Relaxed structures from a DFT study of Rh on Pb's site in PbS (Fm-3m)

They can include metastable forms and reference structures, such as a clean host or a free molecule. Learned potentials proposed many of the starting structures, and made any amorphous part.

A periodic cell (Pb63RhS64, charge +2, atomic moments summing to 0.8 μB), relaxed in r2SCAN+rVV10:
128
Lattice="-11.8838 0 11.8838 0 11.8838 11.8838 -11.8838 11.8838 0" pbc="T T T"
Pb -2.925 2.927 0.002
Pb -5.939 5.943 0.006
Pb -8.955 8.957 0.005
Rh -11.881 11.885 0.004
S -11.873 11.885 2.467
Pb -11.88 8.958 2.93
Pb -14.799 11.884 2.922
Pb -8.956 11.885 2.93
Pb -11.882 14.807 2.928
Pb -5.932 2.977 2.978
S -2.958 2.966 2.959
S -5.938 5.942 2.975
Pb -2.972 5.94 2.98
Pb -8.902 5.952 2.983
S -8.912 8.919 2.972
Pb -5.946 8.908 2.982
S -5.941 2.97 5.944
Pb -2.976 2.977 5.936
Pb -11.88 5.943 5.947
S -8.911 5.942 5.948
Pb -5.939 5.944 5.946
S -2.966 5.943 5.946
S -11.878 8.933 5.933
Pb -8.903 8.908 5.939
S -5.937 8.918 5.947
Pb -17.822 11.885 5.946
S -14.832 11.885 5.935
S -8.926 11.883 5.942
Pb -5.94 11.885 5.946
S -11.882 14.836 5.933
Pb -11.881 17.826 5.948
Pb -8.907 2.977 5.953
Pb -2.972 8.911 5.955
Pb -11.876 11.884 6.044
S -8.927 2.966 8.927
Pb -5.949 2.977 8.909
S -11.882 5.928 8.935
Pb -8.906 5.94 8.914
S -5.939 5.943 8.919
Pb -2.975 5.954 8.91
S -14.853 8.915 8.917
Pb -11.882 8.88 8.885
S -8.915 8.917 8.924
Pb -5.931 8.911 8.912
S -2.961 8.928 8.925
S -17.833 11.884 8.937
Pb -14.887 11.886 8.882
S -11.884 11.883 8.881
Pb -8.879 11.884 8.886
S -5.936 11.886 8.932
S -14.856 14.86 8.914
Pb -11.884 14.891 8.88
S -8.918 14.852 8.922
S -11.882 17.837 8.934
Pb -11.884 2.926 8.961
Pb -20.846 11.884 8.968
Pb -2.924 11.886 8.961
Pb -11.879 20.845 8.965
S -11.881 2.466 11.887
S -14.834 5.928 11.888
S -8.927 5.932 11.889
Pb -11.881 6.029 11.889
S -17.837 8.934 11.891
Pb -14.885 8.879 11.887
S -11.88 8.885 11.889
Pb -8.872 8.878 11.889
S -5.925 8.933 11.888
S -21.299 11.885 11.896
Pb -17.728 11.884 11.893
S -14.887 11.883 11.885
Pb -11.88 11.883 11.891
S -8.875 11.887 11.89
Pb -6.032 11.885 11.883
S -2.464 11.883 11.877
Pb -20.841 14.807 11.888
S -17.837 14.836 11.887
S -5.927 14.835 11.885
Pb -14.889 14.891 11.885
S -11.882 14.883 11.888
Pb -8.877 14.891 11.89
Pb -11.881 17.738 11.89
Pb -17.822 17.826 11.889
S -14.835 17.837 11.887
S -8.927 17.841 11.89
Pb -14.804 20.845 11.89
S -11.882 21.306 11.885
S -11.881 5.931 14.843
S -17.829 11.883 14.842
S -5.929 11.886 14.838
S -11.879 17.842 14.842
S -14.835 20.804 14.848
S -14.845 8.916 14.854
Pb -11.88 8.877 14.898
S -8.906 8.909 14.862
Pb -14.884 11.883 14.891
S -11.879 11.887 14.893
Pb -8.873 11.884 14.895
S -20.801 14.842 14.852
Pb -17.833 14.857 14.863
S -14.847 14.851 14.852
Pb -11.879 14.891 14.893
S -8.91 14.853 14.858
Pb -20.787 17.813 14.867
S -17.822 17.827 14.858
Pb -14.854 17.831 14.863
Pb -17.81 20.792 14.866
Pb -11.887 11.885 17.739
S -11.881 8.933 17.844
S -14.837 11.886 17.834
S -8.931 11.885 17.84
S -11.884 14.836 17.842
Pb -20.791 14.858 17.82
S -17.825 14.851 17.828
Pb -14.859 14.861 17.838
S -20.796 17.826 17.831
Pb -17.823 17.825 17.831
S -14.851 17.827 17.83
Pb -20.787 20.792 17.842
S -17.821 20.799 17.832
Pb -14.854 20.794 17.822
Pb -17.816 14.861 20.793
S -14.85 14.85 20.804
Pb -20.79 17.83 20.799
S -17.823 17.827 20.802
Pb -14.86 17.816 20.794
S -20.805 20.804 20.818
Pb -17.831 20.793 20.798
S -11.891 11.882 21.298

A periodic cell (Pb63RhS64, charge +1), relaxed in r2SCAN+rVV10:
128
Lattice="-11.8838 0 11.8838 0 11.8838 11.8838 -11.8838 11.8838 0" pbc="T T T"
Pb -8.96 8.962 0.006
S -11.883 11.888 2.472
Pb -2.922 0.006 2.926
Pb -11.878 8.963 2.925
Pb -8.961 11.885 2.924
Pb -5.932 2.978 2.975
S -2.961 2.967 2.964
S -5.938 5.946 2.968
Pb -2.971 5.938 2.976
Pb -8.907 5.953 2.977
S -8.916 8.924 2.968
Pb -5.946 8.914 2.977
Pb -5.94 0.005 5.944
S -5.94 2.968 5.944
Pb -2.972 2.978 5.935
Pb -11.882 5.947 5.946
S -8.917 5.946 5.947
Pb -5.939 5.946 5.944
S -2.963 5.946 5.943
Pb -14.854 8.915 5.938
S -11.882 8.933 5.939
Pb -8.908 8.915 5.939
S -5.94 8.924 5.945
S -14.84 11.888 5.935
S -8.928 11.888 5.942
S -11.882 14.843 5.939
Pb -8.909 2.977 5.952
Pb -2.972 8.915 5.951
Pb -11.882 11.887 6.034
S -8.92 2.968 8.923
Pb -5.949 2.977 8.913
S -11.884 5.94 8.936
Pb -8.909 5.939 8.914
S -5.942 5.947 8.921
Pb -2.973 5.954 8.911
Pb -17.83 8.915 8.914
S -14.854 8.919 8.914
Pb -11.884 8.882 8.883
S -8.913 8.917 8.918
Pb -5.934 8.916 8.913
S -2.964 8.924 8.921
S -17.833 11.888 8.928
Pb -14.89 11.887 8.878
S -11.886 11.888 8.877
Pb -8.876 11.889 8.88
S -5.94 11.889 8.931
S -14.855 14.859 8.913
Pb -11.883 14.895 8.883
S -8.914 14.859 8.918
S -11.884 17.835 8.935
Pb -8.958 0.006 8.961
Pb -11.882 2.928 8.964
Pb -0.002 8.963 8.963
Pb -2.921 11.886 8.964
Rh -11.882 0.005 11.885
S -11.883 2.477 11.886
Pb -14.804 2.928 11.886
Pb -8.962 2.927 11.885
Pb -17.824 5.947 11.887
S -14.833 5.94 11.885
S -8.932 5.939 11.888
Pb -5.941 5.947 11.887
Pb -11.882 6.032 11.886
S -17.829 8.933 11.886
Pb -14.885 8.882 11.884
S -11.882 8.875 11.886
Pb -8.877 8.881 11.889
S -5.935 8.932 11.886
Pb -2.921 8.964 11.882
S -21.294 11.887 11.885
Pb -17.735 11.888 11.885
S -14.89 11.888 11.882
Pb -11.882 11.89 11.888
S -8.874 11.889 11.889
Pb -6.028 11.887 11.886
S -2.471 11.888 11.886
S -17.83 14.843 11.886
S -5.935 14.842 11.885
Pb -14.886 14.894 11.885
S -11.883 14.9 11.886
Pb -8.88 14.895 11.886
Pb -11.882 17.747 11.886
S -14.833 17.836 11.884
S -8.931 17.835 11.887
S -11.882 21.294 11.884
Pb -11.883 2.927 14.807
S -11.88 5.939 14.837
S -17.826 11.888 14.84
S -5.931 11.888 14.843
S -11.881 17.836 14.837
S -14.844 20.809 14.848
S -14.85 8.917 14.855
Pb -11.879 8.881 14.891
S -8.909 8.918 14.858
Pb -14.888 11.889 14.892
S -11.879 11.888 14.894
Pb -8.874 11.886 14.894
S -20.801 14.851 14.851
Pb -17.828 14.861 14.862
S -14.851 14.859 14.854
Pb -11.882 14.895 14.889
S -8.91 14.857 14.858
Pb -20.791 17.824 14.861
S -17.822 17.83 14.851
Pb -14.856 17.834 14.859
Pb -17.818 20.798 14.857
Pb -11.882 11.887 17.741
Pb -11.882 5.947 17.828
S -11.883 8.932 17.832
Pb -17.825 11.89 17.829
S -14.837 11.888 17.829
S -8.924 11.888 17.836
S -11.883 14.842 17.833
Pb -20.79 14.861 17.824
S -17.824 14.853 17.828
Pb -14.859 14.862 17.831
S -20.801 17.83 17.83
Pb -17.824 17.829 17.828
S -14.847 17.83 17.826
Pb -20.794 20.798 17.834
S -17.824 20.809 17.828
Pb -17.822 14.861 20.793
S -14.848 14.851 20.804
Pb -20.793 17.834 20.796
S -17.826 17.83 20.805
Pb -14.857 17.825 20.795
S -20.803 20.809 20.808
S -11.882 11.886 21.294

A periodic cell (Pb63RhS64, charge -1, atomic moments summing to 1.7 μB), relaxed in r2SCAN+rVV10:
128
Lattice="-11.8838 0 11.8838 0 11.8838 11.8838 -11.8838 11.8838 0" pbc="T T T"
Pb -5.916 5.946 0.034
Pb -11.868 14.814 2.947
Pb -5.923 2.985 3.001
S -2.954 2.985 3.001
Pb -8.9 5.962 2.99
S -5.93 5.958 3.001
Pb -2.953 5.953 3.002
S -8.905 8.932 2.983
Pb -11.866 8.984 2.978
Pb -14.785 11.9 2.951
Pb -8.959 11.892 2.978
S -11.879 11.899 3.061
Pb -11.866 11.895 5.923
Pb -8.9 2.971 5.98
S -5.928 2.983 5.974
Pb -11.867 5.958 5.973
S -8.895 5.951 5.969
Pb -5.919 5.95 5.966
S -2.954 5.96 5.978
Pb -14.826 8.927 5.971
S -11.865 8.931 5.971
Pb -8.902 8.931 5.966
S -5.923 8.924 5.967
Pb -17.806 11.899 5.966
S -14.852 11.9 5.976
S -8.902 11.893 5.973
Pb -5.929 11.897 5.976
Pb -14.838 14.87 5.971
S -11.87 14.878 5.966
Pb -8.899 14.851 5.967
Pb -11.869 17.83 5.963
S -8.905 2.968 8.95
Pb -8.902 5.948 8.948
Pb -14.823 5.953 8.947
S -5.925 5.953 8.941
Pb -17.79 8.921 8.939
S -14.826 8.932 8.945
Pb -11.866 8.929 8.947
S -8.888 8.916 8.931
Pb -5.921 8.933 8.947
S -2.94 8.935 8.95
S -17.816 11.891 8.95
Pb -14.843 11.901 8.942
Pb -8.901 11.892 8.944
S -5.939 11.894 8.948
Pb -17.818 14.858 8.948
S -14.844 14.873 8.948
Pb -11.871 14.869 8.943
S -8.9 14.855 8.942
Pb -5.922 14.852 8.948
Pb -8.892 17.817 8.938
Pb -11.865 2.961 9.006
S -11.866 5.962 8.95
Pb -20.813 11.853 8.975
S -11.883 11.907 9.015
Pb -2.935 11.895 9.002
Pb -14.826 17.848 8.95
S -11.861 17.841 8.952
Pb -14.778 2.931 11.917
S -11.869 3.046 11.913
Pb -8.958 2.959 11.911
Pb -11.864 5.903 11.912
S -14.849 5.958 11.917
S -8.906 5.958 11.91
Pb -20.804 8.947 11.877
S -17.816 8.932 11.905
Pb -14.839 8.926 11.918
Pb -8.901 8.927 11.909
S -5.935 8.934 11.91
S -11.876 8.996 11.916
Pb -2.928 8.985 11.913
S -20.915 11.913 11.929
Pb -17.798 11.885 11.905
S -14.925 11.905 11.918
Pb -11.87 11.899 11.914
S -8.979 11.903 11.919
Pb -5.878 11.898 11.913
S -3.017 11.902 11.923
S -17.816 14.875 11.914
Pb -14.85 14.882 11.92
Pb -8.895 14.867 11.915
S -5.928 14.88 11.916
S -11.874 14.951 11.914
Pb -17.81 17.843 11.916
S -14.844 17.842 11.916
Pb -11.857 17.83 11.903
S -8.907 17.84 11.905
S -11.886 20.929 11.932
S -11.871 5.956 14.893
Pb -17.818 8.932 14.875
S -14.845 8.931 14.889
Pb -11.873 8.926 14.884
S -8.899 8.928 14.869
S -17.82 11.9 14.894
Pb -14.851 11.901 14.897
Pb -8.896 11.899 14.887
S -5.933 11.899 14.895
S -20.788 14.873 14.888
Pb -17.818 14.865 14.883
S -14.846 14.875 14.889
Pb -11.874 14.881 14.898
S -8.9 14.873 14.889
Pb -20.784 17.834 14.87
S -17.814 17.841 14.885
Pb -14.835 17.849 14.881
S -11.869 17.841 14.89
Pb -17.807 20.811 14.873
S -14.844 20.822 14.891
S -11.877 11.903 14.965
Pb -11.861 11.885 17.842
S -20.779 17.829 17.848
Pb -17.8 17.83 17.847
Pb -20.776 20.803 17.835
S -17.802 20.809 17.848
Pb -14.826 8.933 17.865
S -11.859 8.931 17.851
S -14.85 11.899 17.861
S -8.907 11.888 17.852
S -17.811 14.868 17.856
Pb -14.834 14.863 17.865
S -11.867 14.875 17.854
S -14.838 17.841 17.86
S -14.844 14.877 20.836
S -17.803 17.831 20.825
S -20.746 20.775 20.791
S -11.893 11.921 20.944
Pb -23.712 20.836 20.858
Rh -23.142 23.158 23.167

A periodic cell (Pb63RhS64, charge -3), relaxed in r2SCAN+rVV10:
128
Lattice="-11.8838 0 11.8838 0 11.8838 11.8838 -11.8838 11.8838 0" pbc="T T T"
Pb -2.936 2.941 0.02
Pb -5.972 5.976 0.003
Pb -2.935 0.023 2.936
Pb -0.019 2.94 2.936
Pb -11.894 9.012 2.939
Pb -9.004 11.894 2.946
Pb -5.962 2.985 2.976
S -2.988 2.995 2.99
S -5.957 5.962 2.981
S -8.936 8.94 2.978
S -11.915 11.914 3.074
S -8.918 5.94 5.935
S -11.885 8.928 5.945
Pb -8.931 8.935 5.934
S -5.935 8.923 5.936
Pb -11.898 11.904 5.926
Pb -8.935 14.85 5.948
Pb -5.969 0.009 5.971
S -5.954 2.987 5.956
Pb -11.885 5.959 5.959
Pb -5.954 5.961 5.954
S -2.98 5.962 5.958
Pb -0.002 5.975 5.972
Pb -14.845 8.942 5.951
S -14.883 11.906 5.959
S -8.925 11.889 5.953
Pb -5.957 11.892 5.959
Pb -14.859 14.867 5.963
S -11.898 14.889 5.957
S -8.932 2.982 8.932
Pb -8.93 5.939 8.928
S -5.935 5.942 8.919
Pb -14.843 5.951 8.938
S -11.886 5.95 8.924
Pb -17.805 8.925 8.92
S -14.832 8.924 8.919
Pb -11.874 8.94 8.935
S -8.903 8.9 8.904
Pb -5.934 8.937 8.932
S -2.978 8.94 8.937
S -17.758 11.881 8.934
Pb -14.87 11.901 8.933
Pb -8.935 11.88 8.936
S -5.953 11.89 8.926
Pb -17.853 14.842 8.939
S -8.915 14.837 8.916
S -14.876 14.888 8.925
Pb -11.892 14.882 8.936
Pb -5.947 14.85 8.936
S -11.874 17.784 8.932
Pb -8.918 17.815 8.917
Pb -14.832 17.865 8.939
Pb -11.886 2.934 9.01
S -11.871 11.88 8.983
Pb -2.946 11.894 9.003
Pb -9.011 2.933 11.886
S -11.917 3.079 11.918
Pb -11.899 5.928 11.898
S -14.882 5.961 11.902
S -8.925 5.95 11.886
Pb -5.959 5.96 11.886
S -17.788 8.935 11.872
Pb -14.873 8.94 11.896
Pb -8.935 8.941 11.874
S -5.944 8.929 11.886
S -11.877 8.989 11.876
Pb -2.939 9.012 11.894
Pb -17.875 11.89 11.888
S -14.925 11.909 11.909
Pb -11.887 11.899 11.887
S -8.983 11.881 11.872
Pb -5.925 11.905 11.898
S -3.076 11.915 11.918
S -17.845 14.888 11.899
Pb -14.875 14.883 11.898
S -11.907 14.945 11.908
Pb -8.937 14.882 11.893
S -5.957 14.891 11.9
S -14.88 17.848 11.901
S -8.932 17.787 11.873
Pb -11.89 17.902 11.889
S -11.942 20.915 11.943
S -20.848 11.947 11.97
Pb -8.937 5.95 14.844
Pb -17.862 8.946 14.835
S -8.918 8.924 14.831
Pb -5.949 8.941 14.846
Pb -8.938 17.865 14.833
Pb -14.861 5.967 14.861
S -11.901 5.958 14.882
S -14.878 8.93 14.879
Pb -11.895 8.939 14.872
S -17.844 11.905 14.886
Pb -14.875 11.902 14.875
S -11.906 11.907 14.921
Pb -8.933 11.9 14.87
S -5.955 11.907 14.885
S -20.812 14.883 14.87
Pb -17.854 14.862 14.855
S -14.875 14.883 14.877
Pb -11.896 14.883 14.874
S -8.924 14.887 14.876
S -17.837 17.843 14.867
S -11.9 17.846 14.879
Pb -14.858 17.856 14.858
S -14.875 20.817 14.875
S -11.871 8.933 17.785
Pb -8.919 8.924 17.804
S -14.886 11.905 17.847
S -8.933 11.879 17.759
S -17.835 14.873 17.837
S -11.898 14.887 17.846
S -20.802 17.818 17.813
Pb -17.831 17.835 17.832
S -14.866 17.843 17.839
S -17.812 20.808 17.813
Pb -14.834 8.946 17.863
Pb -11.888 11.888 17.87
Pb -8.938 14.841 17.853
Pb -14.854 14.861 17.855
S -20.696 20.701 20.696
S -11.972 11.95 20.838
S -14.871 14.884 20.813
S -17.813 17.819 20.803
Pb -20.929 23.705 20.929
Pb -23.669 20.957 20.951
Rh -22.837 22.981 22.822
Pb -20.952 20.957 23.666

A periodic cell (Pb63RhS64, charge -2, atomic moments summing to 0.9 μB), relaxed in r2SCAN+rVV10:
128
Lattice="-11.8838 0 11.8838 0 11.8838 11.8838 -11.8838 11.8838 0" pbc="T T T"
Pb -2.909 2.936 0.035
Pb -11.865 9.017 2.933
Pb -14.797 11.905 2.95
Pb -5.936 2.984 2.993
S -2.964 2.993 3.002
Pb -8.913 5.975 2.967
S -5.936 5.96 2.992
S -8.92 8.948 2.969
Pb -8.968 11.906 3.006
Pb -11.875 14.822 2.953
S -11.89 11.912 3.095
S -11.871 8.927 5.936
Pb -8.909 8.928 5.949
S -5.925 8.921 5.948
Pb -11.879 11.896 5.936
Pb -8.913 2.955 5.99
S -5.934 2.983 5.969
S -8.901 5.941 5.952
Pb -11.866 5.952 5.966
Pb -5.933 5.954 5.963
S -2.96 5.956 5.967
Pb -14.827 8.934 5.956
Pb -17.827 11.891 5.977
S -14.863 11.9 5.97
S -8.904 11.891 5.991
Pb -5.93 11.89 5.977
Pb -14.843 14.863 5.973
S -11.878 14.885 5.969
Pb -8.906 14.854 5.97
Pb -14.823 5.941 8.948
S -11.868 5.93 8.941
Pb -8.908 5.931 8.939
S -5.924 5.94 8.932
Pb -17.787 8.918 8.932
S -14.819 8.918 8.928
Pb -11.86 8.929 8.944
S -8.894 8.898 8.907
Pb -5.926 8.929 8.939
S -2.954 8.923 8.934
Pb -14.852 11.895 8.945
S -5.936 11.884 8.944
S -8.897 14.84 8.938
S -14.853 14.873 8.938
Pb -11.873 14.866 8.947
Pb -14.832 17.846 8.948
S -11.861 17.818 8.945
Pb -8.89 17.804 8.93
Pb -11.861 2.916 9.036
S -8.916 2.959 8.959
S -17.786 11.877 8.953
S -11.869 11.889 9.018
Pb -8.904 11.88 8.959
Pb -2.927 11.884 9.025
Pb -17.836 14.837 8.955
Pb -5.92 14.845 8.951
Pb -8.964 2.993 11.921
S -11.883 3.082 11.919
Pb -11.876 5.924 11.907
Pb -17.822 5.963 11.902
S -14.859 5.954 11.911
S -8.904 5.976 11.902
S -17.784 8.939 11.884
Pb -14.846 8.933 11.908
Pb -8.903 8.945 11.894
S -5.936 8.932 11.892
S -11.865 9 11.894
Pb -2.928 9.012 11.9
Pb -17.784 11.893 11.905
S -14.858 11.906 11.919
Pb -11.86 11.896 11.907
S -8.955 11.882 11.899
Pb -5.903 11.902 11.914
S -3.058 11.906 11.922
S -17.814 14.892 11.91
Pb -14.849 14.888 11.915
Pb -8.9 14.873 11.914
S -5.925 14.89 11.912
S -11.877 14.971 11.913
Pb -17.812 17.848 11.901
S -14.851 17.849 11.909
S -8.912 17.779 11.888
Pb -11.862 17.864 11.89
S -11.932 20.993 11.854
S -20.712 12.027 12.039
Pb -17.838 8.944 14.848
S -8.9 8.928 14.845
Pb -14.843 5.961 14.873
S -11.88 5.962 14.894
Pb -8.907 5.957 14.865
S -14.855 8.93 14.881
Pb -11.875 8.934 14.878
Pb -5.923 8.938 14.858
S -17.819 11.901 14.905
Pb -14.85 11.903 14.9
Pb -8.902 11.903 14.887
S -5.933 11.904 14.9
S -20.793 14.888 14.897
Pb -17.825 14.861 14.873
S -14.852 14.882 14.892
Pb -11.872 14.886 14.902
S -8.904 14.886 14.895
S -17.817 17.843 14.878
Pb -14.833 17.856 14.87
S -11.877 17.856 14.886
S -14.846 20.819 14.88
S -11.883 11.909 14.988
S -11.863 8.932 17.825
S -8.914 11.876 17.791
Pb -23.753 17.834 17.845
S -20.783 17.82 17.832
Pb -17.805 17.83 17.842
S -14.843 17.839 17.849
Pb -20.775 20.802 17.816
S -17.802 20.805 17.826
Pb -14.834 8.937 17.859
S -14.854 11.897 17.864
Pb -11.863 11.88 17.878
S -17.814 14.868 17.851
Pb -14.832 14.857 17.87
S -11.874 14.876 17.864
S -20.71 20.718 20.723
S -14.843 14.871 20.831
S -17.8 17.818 20.817
Pb -23.704 20.851 20.867
Pb -20.89 23.672 20.917
S -11.927 11.843 21.014
Rh -22.678 23.057 23.073
Pb -20.888 20.9 23.692

A periodic cell (Pb63RhS64, atomic moments summing to 0.9 μB), relaxed in r2SCAN+rVV10:
128
Lattice="-11.8838 0 11.8838 0 11.8838 11.8838 -11.8838 11.8838 0" pbc="T T T"
Rh -11.848 11.873 0.031
S -11.85 11.89 2.486
Pb -14.753 11.888 2.945
Pb -5.897 2.977 3.003
S -2.926 2.969 2.997
S -5.903 5.947 3.002
Pb -8.876 5.957 3.004
S -8.88 8.924 3
Pb -11.844 8.97 2.953
Pb -8.877 2.977 5.982
S -5.904 2.967 5.976
Pb -11.843 5.95 5.98
S -8.878 5.947 5.977
Pb -5.905 5.942 5.975
S -2.929 5.947 5.975
Pb -14.807 8.92 5.972
S -11.846 8.93 5.977
Pb -8.882 8.915 5.972
S -5.904 8.923 5.976
Pb -17.785 11.891 5.979
S -14.806 11.889 5.964
S -8.891 11.889 5.969
Pb -14.812 14.857 5.97
S -11.846 14.851 5.978
Pb -11.848 11.887 6.053
S -11.847 5.933 8.95
S -14.818 8.919 8.945
Pb -11.846 8.879 8.946
S -8.876 8.916 8.947
Pb -14.85 11.889 8.913
S -11.85 11.89 8.887
Pb -8.84 11.889 8.917
S -14.818 14.86 8.945
S -8.875 14.862 8.946
S -11.847 17.846 8.949
Pb -11.845 2.929 9.007
S -8.883 2.969 8.954
Pb -14.809 5.938 8.954
Pb -8.88 5.936 8.951
S -5.904 5.947 8.951
Pb -17.791 8.919 8.956
Pb -5.9 8.918 8.955
S -2.928 8.924 8.952
Pb -20.818 11.888 9.01
S -17.799 11.889 8.957
S -5.903 11.888 8.961
Pb -17.793 14.857 8.951
Pb -11.845 14.902 8.952
Pb -14.811 17.84 8.953
Pb -11.846 20.849 9.002
Pb -14.756 2.929 11.918
S -11.846 2.968 11.917
Pb -17.783 5.949 11.921
S -14.814 5.933 11.917
Pb -11.846 5.886 11.917
S -8.877 5.932 11.918
S -17.786 8.93 11.918
Pb -14.816 8.878 11.917
Pb -8.872 8.88 11.92
S -5.909 8.93 11.918
Pb -20.809 8.969 11.92
S -11.848 8.959 11.916
S -21.275 11.888 11.912
Pb -17.71 11.886 11.916
S -14.875 11.89 11.913
Pb -11.84 11.895 11.924
S -8.818 11.89 11.916
Pb -5.982 11.885 11.919
S -2.426 11.888 11.915
Pb -20.815 14.808 11.919
S -17.786 14.85 11.918
S -11.848 14.839 11.915
S -5.909 14.849 11.917
Pb -14.811 14.902 11.918
Pb -8.878 14.899 11.919
Pb -17.787 17.832 11.921
S -14.814 17.846 11.917
S -8.877 17.847 11.918
Pb -11.846 17.892 11.917
Pb -14.761 20.849 11.918
S -11.847 20.838 11.916
Pb -20.823 11.887 14.824
Pb -23.728 14.809 14.832
Pb -14.813 5.936 14.883
S -11.845 5.932 14.886
Pb -17.791 8.916 14.882
S -14.816 8.917 14.888
Pb -11.844 8.88 14.891
S -8.873 8.917 14.89
S -17.793 11.888 14.872
Pb -14.847 11.889 14.924
S -11.846 11.89 14.945
Pb -8.842 11.889 14.92
S -5.897 11.888 14.876
S -20.765 14.854 14.883
Pb -17.792 14.86 14.887
S -14.817 14.862 14.888
Pb -11.844 14.9 14.885
S -8.873 14.862 14.891
Pb -20.761 17.821 14.887
S -17.787 17.83 14.886
Pb -14.813 17.841 14.884
S -11.845 17.847 14.885
Pb -17.783 20.799 14.882
S -14.811 20.809 14.882
Pb -11.846 11.886 17.783
Pb -14.809 8.919 17.864
S -11.846 8.93 17.854
Pb -17.786 11.891 17.861
S -14.802 11.889 17.86
S -8.888 11.889 17.865
S -11.846 14.85 17.854
Pb -20.761 14.861 17.855
S -17.788 14.853 17.86
Pb -14.813 14.858 17.864
Pb -23.726 17.832 17.859
S -20.762 17.83 17.86
Pb -17.789 17.828 17.859
S -14.813 17.831 17.859
Pb -20.766 20.799 17.864
S -17.788 20.809 17.86
Pb -17.783 14.858 20.834
S -14.811 14.853 20.836
Pb -20.762 17.84 20.834
S -17.788 17.83 20.835
S -20.766 20.808 20.836
Pb -14.753 11.887 20.894
S -11.848 11.888 21.335

A periodic cell (Pb26RhS27, charge -1, atomic moments summing to 1.6 μB), relaxed in r2SCAN+rVV10:
54
Lattice="8.9129 0 -8.9129 0 8.9129 -8.9129 8.9129 8.9129 0" pbc="T T T"
S 8.975 8.892 -15.091
S 11.943 11.859 -14.805
S 14.921 14.842 -14.828
Pb 8.861 8.876 -12.022
S 6.009 8.89 -11.869
Pb 11.823 11.836 -11.92
Pb 14.804 14.838 -11.933
S 8.945 5.94 -11.827
S 11.946 8.894 -11.85
S 8.947 11.844 -11.824
S 14.901 11.861 -11.85
S 11.921 14.845 -11.821
Pb 8.875 5.898 -8.969
Pb 5.89 8.879 -8.965
Pb 8.879 11.842 -8.963
Pb 14.846 11.808 -8.971
S 8.95 2.47 -8.873
Pb 11.754 2.884 -8.95
S 6.031 5.924 -8.891
S 11.939 5.925 -8.861
S 3.041 8.891 -8.879
S 8.993 8.878 -8.889
Pb 11.934 8.879 -8.942
S 15.002 8.886 -8.917
Rh 17.644 8.879 -8.889
S 6.027 11.856 -8.889
S 11.941 11.866 -8.857
Pb 11.757 14.871 -8.949
S 8.945 15.285 -8.875
Pb 8.866 2.904 -6.071
Pb 14.846 8.875 -6.056
Pb 8.867 14.849 -6.068
Pb 5.906 5.917 -6.005
Pb 11.831 5.924 -5.988
Pb 2.889 8.876 -6.017
Pb 8.893 8.878 -5.982
Pb 5.907 11.837 -6.005
Pb 11.832 11.833 -5.986
S 6.007 2.948 -5.918
S 3.031 5.93 -5.89
S 8.974 5.943 -5.901
S 6.013 8.893 -5.927
S 11.95 8.895 -5.88
S 8.979 11.844 -5.894
Pb 5.889 2.917 -3.02
Pb 2.91 5.917 -3.009
Pb 5.93 8.877 -3
S 3.003 2.946 -2.909
S 5.982 5.917 -2.942
Pb 8.85 5.955 -2.945
Pb 11.746 8.877 -2.932
Pb 8.85 11.792 -2.941
S 8.923 8.889 -2.561
Pb 5.933 5.941 -0.058

A periodic cell (Pb26RhS27, charge -1, atomic moments summing to 1.6 μB), relaxed in r2SCAN+rVV10:
54
Lattice="8.9129 0 -8.9129 0 8.9129 -8.9129 8.9129 8.9129 0" pbc="T T T"
S 8.934 8.932 -14.866
S 14.874 14.878 -14.879
S 11.894 11.896 -14.849
Pb 8.896 8.928 -11.962
Pb 5.937 5.969 -11.886
S 8.895 5.954 -11.87
Pb 11.87 5.969 -11.885
S 5.916 8.925 -11.873
S 11.867 8.926 -11.876
Pb 14.859 8.926 -11.861
S 8.896 11.892 -11.867
Pb 11.865 11.883 -11.889
S 14.85 11.89 -11.888
S 11.857 14.876 -11.864
Pb 8.9 2.942 -11.829
S 8.919 2.526 -8.908
Pb 6.014 2.943 -8.93
Pb 11.798 2.95 -8.918
Pb 8.906 5.949 -8.915
S 5.946 5.977 -8.926
S 11.868 5.978 -8.904
S 2.677 8.926 -8.89
Pb 5.889 8.928 -8.941
S 8.909 8.927 -8.876
Pb 11.897 8.925 -8.904
S 15.175 8.925 -8.926
S 5.956 11.874 -8.925
Pb 8.902 11.906 -8.917
S 11.877 11.873 -8.902
Pb 6.017 14.909 -8.93
Pb 11.805 14.903 -8.917
S 8.907 15.323 -8.919
Pb 8.916 2.943 -6.023
S 5.966 2.979 -5.963
Pb 5.948 5.967 -5.952
Pb 11.878 5.971 -5.954
Pb 2.935 8.923 -5.993
Pb 14.907 8.925 -6.034
Pb 5.946 11.885 -5.959
Pb 11.874 11.882 -5.956
Pb 8.916 14.911 -6.017
S 2.978 5.962 -5.938
S 8.924 5.964 -5.946
S 5.963 8.928 -5.926
Pb 8.917 8.928 -5.874
S 11.916 8.931 -5.938
S 8.926 11.9 -5.942
Pb 5.935 2.971 -2.976
S 5.933 5.959 -2.977
S 2.946 2.974 -2.947
Pb 8.898 5.991 -2.917
S 8.88 8.921 -2.881
Pb 11.805 8.924 -2.92
Rh 8.922 8.925 -0.099
